HSE06@PBE predicts that trigonal HfSSe in P3m1 (-1% biaxial strain in the (0001) plane) has a theoretical smallest direct gap of 2.372 eV.
r2SCAN gives orthorhombic KScSn2O6 in Amm2 (on the lattice of KScTi2O6) a theoretical smallest direct gap of 4.348 eV.
HSE06@PBE predicts that trigonal InAl2Sb3 in P3m1 has a theoretical smallest direct gap of 1.058 eV.
PBE gives CuNbO3 in R-3c (-3.6% uniaxial strain along [1-100], other dimensions held) a theoretical smallest direct gap of 0.341 eV. Measurements on unstrained CuNbO3 (C2/m) find a smallest direct gap of 2.09 eV (powder, diffuse reflectance).
HSE06 gives cubic ordered Si0.125Ge0.875 in P-43m a theoretical smallest direct gap of 0.962 eV.
PBEsol predicts that zircon-type hafnium orthosilicate has a theoretical smallest direct gap of 5.832 eV.
HSEsol predicts that a free-standing 2D crystal of lead(II) selenide (PbSe) (+2.4% biaxial strain in its plane) has a theoretical smallest direct gap of 1.901 eV.
HSE06@PBE predicts that a sheet of Hg2WO4 has a theoretical smallest direct gap of 4.138 eV.
r2SCAN predicts that InSc3Al2N6 in P3m1 has a theoretical smallest direct gap of 2.486 eV.
HSE06+D3(BJ)-ATM predicts that Rh2O3(II)-type gallia has a theoretical smallest direct gap of 4.378 eV. In the lab, Ga2O3 (β, C2/m) shows a smallest direct gap of 4.9 eV (ARPES).
HSE06@PBE gives rhombohedral cadmium metastannate (CdSnO3) in R32 (+1% biaxial strain in the (11-20) plane) a theoretical smallest direct gap of 1.849 eV. When unstrained CdSnO3 (Pnma) is measured, the optical gap is 3.0 eV (at an unstated temperature).
PBE gives zinc blende ZnS (+2.4% biaxial strain in the (001) plane, other dimensions held) a theoretical smallest direct gap of 1.964 eV. When unstrained ZnS (zincblende, F-43m) is measured, the band gap is 3.66 eV (300 K, direct).